Simulation summary

## trigonal Ge2Sc2Te5 (P-3m1), +2% [1-100] uniaxial strain
DFT (LDA) results
volume: 27.4 Å³ per atom

## trigonal VMoN2 (P-3m1)
DFT-r2SCAN results
remark: doubtful: the cell's symmetry or starting geometry may have kept it from a lower structure
volume: 9.3 Å³ per atom

## BaSrHf2O6 (P4/mmm), +0.5% biaxial strain in the (110) plane
DFT-PBEsol results
volume: 14.1 Å³ per atom

## orthorhombic W3MoS8 (Imm2)
MACE-MPA-0+D3(BJ) (machine-learned potential) results
volume: 18.0 Å³ per atom

## rhombohedral BaAl2HfO6 (R32), P = 6 GPa
DFT-PBEsol results
volume: 10.4 Å³ per atom

## tetragonal Zr2NbMo2C5 (I4/mmm)
DFT-PBE results
volume: 11.6 Å³ per atom

## cubic STO, -1.5% [111] uniaxial strain
DFT (LDA) results
volume: 11.4 Å³ per atom
experiment: unstrained SrTiO3 (Pm-3m): volume 11.91 Å³/atom (diffraction)

## HfSSe (P-3m1), at 2 GPa
rev-vdW-DF2 results
volume: 22.2 Å³ per atom

## SnGeS2 (Cm), +0.75% biaxial strain in the (001) plane
DFT-r2SCAN results
remark: doubtful: it relaxed to a cell whose proportions differ from the given one's by over 8%
volume: 23.4 Å³ per atom

## monoclinic Tl3Cu5O4 (C2)
DFT-r2SCAN results
volume: 18.1 Å³ per atom

## rhombohedral Hf2CN (R-3m)
DFT-PBEsol results
volume: 11.9 Å³ per atom

## tetragonal Cs2PbZnBr6 (P4/mmm), P = 1.5 GPa
DFT-PBE results
volume: 35.3 Å³ per atom

## Au2In (P63/mmc)
MACE-MPA-0 (machine-learned potential) results
volume: 19.8 Å³ per atom

## Ba3Ti2SnO9 (P4/mmm), +0.8% biaxial strain in the (100) plane
SevenNet-l3i5 (machine-learned potential) results
volume: 13.8 Å³ per atom

## monoclinic Sc7InN8 (C2/m)
DFT-PBE results
volume: 11.7 Å³ per atom

## trigonal InAl3N4 (P3m1), -3.6% [0001] uniaxial strain
PET-OMat-S (machine-learned potential) results
volume: 11.7 Å³ per atom

## NaCl-type gallium(III) nitride
PW91 results
volume: 9.8 Å³ per atom
experiment: GaN (P63mc): volume 11.52 Å³/atom (diffraction)

## rhombohedral SnSb7 (R3m), +0.5% [11-20] uniaxial strain
SevenNet-0 (machine-learned potential) results
volume: 32.1 Å³ per atom

## hexagonal CsBa2AsBr2 (P-6m2)
DFT-PBE results
volume: 42.1 Å³ per atom

## CdI2-type hafnium disulphide, -0.5% biaxial strain parallel to (0001)
MACE-MPA-0+D3(BJ) (machine-learned potential) results
volume: 21.4 Å³ per atom

## hexagonal NbZrN2 (P-6m2)
DFT-PBEsol results
volume: 11.3 Å³ per atom

## cadmoselite (cadmium selenide), +0.75% biaxial strain parallel to (0001)
Stillinger-Weber (force field) results
volume: 28.0 Å³ per atom
experiment: unstrained CdSe (P63mc): volume 28.05 Å³/atom (diffraction)

## cubic Li3Cd (Fm-3m)
PET-OMat-S (machine-learned potential) results
volume: 18.2 Å³ per atom

## K2ClBr (R-3m), -2% biaxial strain in the (0001) plane
r2SCAN+rVV10 results
volume: 32.0 Å³ per atom

## cubic Dy6Fe16In6Al (Fm-3m)
DFT-PBE results
volume: 17.4 Å³ per atom

## monoclinic Ni2Cu3 (C2/m), -1.2% biaxial strain parallel to (001)
DFT-PBE results
volume: 11.3 Å³ per atom

## hexagonal Ru9Pt (P-6m2), P = 3 GPa
DFT-PBEsol results
volume: 13.4 Å³ per atom

## GaRu2Al (Fm-3m)
DFT-r2SCAN results
volume: 13.4 Å³ per atom

## hexagonal NaSnP (P63mc)
DFT-PBE results
volume: 26.1 Å³ per atom

## fcc platinum, -0.8% biaxial strain parallel to (001)
DFT-PBE results
volume: 15.6 Å³ per atom
experiment: unstrained Pt (Fm-3m): volume 15.08 Å³/atom (diffraction)

## trigonal In2AlAs3 (P3m1)
DFT-PBEsol results
volume: 26.3 Å³ per atom

## trigonal Hg3SSeTe (P3m1), +1.6% biaxial strain parallel to (0001)
Stillinger-Weber (force field) results
volume: 29.2 Å³ per atom